Formula  Symmetry  System  Method  Remark  Result  expt.
Mg2TiGeO6  R3  -  BLYP  -  mean electron effective mass 1.30 m_e  -
Ruddlesden–Popper Sr3V2O7  -  -1% uniaxial strain along [001]  PBEsol  -  mean transverse strain 0.252 %  -
TaWC2  P4/mmm  +1.2% biaxial strain in the (001) plane  PBEsol  -  density of states within about 0.2 eV of the Fermi level 0.395 states/eV per atom; mean Fermi velocity 8.498 10⁵ m/s; mean in-plane stress, positive in tension 10.13 GPa  -
hexagonal HgO  -  -  PBE+D3(BJ)  -  volume 17.1 Å³/atom  HgO (Imm2): volume 16.13 Å³/atom (diffraction)
Cr3Si-type Nb3Pt  -  +3% biaxial strain in the (111) plane  r2SCAN  -  density of states within about 0.2 eV of the Fermi level 1.172 states/eV per atom; energy relative to the unstrained cell 26.02 meV/atom; mean in-plane stress, positive in tension 8.101 GPa  -
Al1 Cu1 Pt2  P4/mmm  -1.5% uniaxial strain along [110]  LDA  -  mean transverse strain 0.497 %  -
Hf2 Mg1 O5  Cmcm  +1% biaxial strain in the (010) plane  PBEsol  -  volume 13.2 Å³/atom  -
Ag1 Au1 Ni2  C2/m  spins alternating (100) planes  r2SCAN+rVV10  doubtful: it includes the strain energy of another functional's geometry  energy relative to the ferromagnetic start 4.20 meV per Ni atom  -
Co1 Fe1 Li2 P2  P-4m2  -1% biaxial strain in the (001) plane  CHGNet 0.3.0 (machine-learned potential)  -  volume 12.8 Å³/atom  -
Al1 Bi1 Ga1 N1  Pmm2  -  r2SCAN  -  volume 19.5 Å³/atom  -
ordered Cd0.25Hg0.25Zn0.5S  P1  Cm order with 54% unlike pairs  PET-OMat-S (machine-learned potential)  -  energy relative to the Cm order with 46% unlike pairs -20.16 meV/atom  -
rock-salt BaO  Fm-3m  -  HSE06@PBE  -  calculated band gap 3.38 eV  band gap 3.8 eV
Al1 Ni1 Zr1  P-62m  -  PBE  -  formation energy -0.66 eV/atom  -
Ag1 Au1 Sn8  C222  -  PBE  -  density of states within about 0.2 eV of the Fermi level 0.451 states/eV per atom  -
ordered Ga0.5Al0.5As0.5Sb0.5  P3m1  -1.6% biaxial strain in the (0001) plane  PBE  -  calculated smallest direct gap 0.220 eV  -
Pr2O3  P-3m1  -1.5% uniaxial strain along [1-100]  PBEsol  -  net magnetic moment 0.80 μB/atom  -
ordered ZnS0.625Se0.375  P3m1  -  GLLB-SC  -  calculated smallest direct gap 2.597 eV  -
In6 N1 P3 Sb2  P3m1  -  r2SCAN  -  density of states within about 0.4 eV of the Fermi level 0.072 states/eV per atom  -
ordered AlTe0.25Se0.5S0.25  -  nanosheet, +4% uniaxial strain in its plane, at right angles to a shortest lattice vector, other dimensions held  PBEsol+D3  -  hole mass (harmonic mean over directions) 0.235 m_e; energy relative to the unstrained cell 9.750 meV/atom; uniaxial stress, positive in tension 2.620 N/m  -
C1 In1 Sc1 Zr1  P-6m2  -2% biaxial strain in the (10-10) plane  PBEsol  -  density of states within about 0.2 eV of the Fermi level 0.596 states/eV per atom; energy relative to the unstrained cell 11.00 meV/atom; mean in-plane stress, positive in tension -4.973 GPa  -
ordered AgCl0.5Br0.5  P4/mmm  -  PET-MAD-S 1.6 (machine-learned potential)  -  formation energy -0.44 eV/atom  -
Ba1 O8 P2 Sn1  C2/m  -1.5% uniaxial strain along [010]  PBE  -  lattice constant a 8.422 Å; lattice constant b 5.225 Å; lattice constant c 8.039 Å; density 4.197 g/cm³; mean distance to the nearest neighbour 1.691 Å; shortest distance from Sn to its first shell of neighbours 2.032 Å  Ba1 O8 P2 Sn1 (C2/m): a = 8.214, b = 5.246, c = 7.894 Å (single crystal, single-crystal X-ray diffraction, on the paper's own axes); unstrained Ba1 O8 P2 Sn1 (C2/m): density 4.369 g/cm³ (single crystal, 298 K, X-ray density, single-crystal X-ray diffraction)
Nb1 O4 Ti1  I-4m2  +3% uniaxial strain along [001]  MACE-MPA-0 (machine-learned potential)  -  volume 12.7 Å³/atom  -
O4 Si1 Ti1  Cmmm  -  PBEsol+U  -  volume 9.1 Å³/atom  -